Q: What does GW (G0W0@r²SCAN) give for CsCrSO6 (P312)?
A: The computed E_gap is 1.7 eV.

Task: estimate the PET-MAD-S 1.6 (machine-learned potential) result for YRuIr (Imma) (under biaxial strain of -2.4% in the (001) plane).
Answer: volume per atom 17 Å³/atom

Task: estimate the HSE06+D3(BJ) result for HCl3 (P21/m).
Answer: computed minimum direct energy gap 3.603 eV and median energy of optical excitations 11.76 eV

In experiments on unstrained MgGeO3 (Pbca), the optical gap is 5.68 eV (polycrystal, 295 K, diffuse reflectance).
Task: estimate the mTASK result for ilmenite-type MgGeO3 (R-3) (-0.5% uniaxial strain along [0001]).
Answer: computed minimum direct energy gap 6.463 eV

Q: What does r2SCAN meta-GGA give for LiNGeO (R-3)?
A: The computed minimum direct energy gap is 2.115 eV.

Q: What does optB88-vdW give for TiNbAs (P4/nmm)?
A: The computed E_gap is 0.0 eV.

Task: estimate the r2SCAN meta-GGA result for Fe4Ni3 (I4/mmm).
Answer: density of states within about 0.2 eV of the Fermi energy 1.143 states/eV per atom, degree of spin polarisation around EF -77.57 % and maximum local spin moment 2.992 Bohr magnetons

Task: estimate the GGA-PBEsol result for Ni3AuAl2 (P6/mmm).
Answer: density of states within about 0.2 eV of the Fermi energy 0.665 states/eV per atom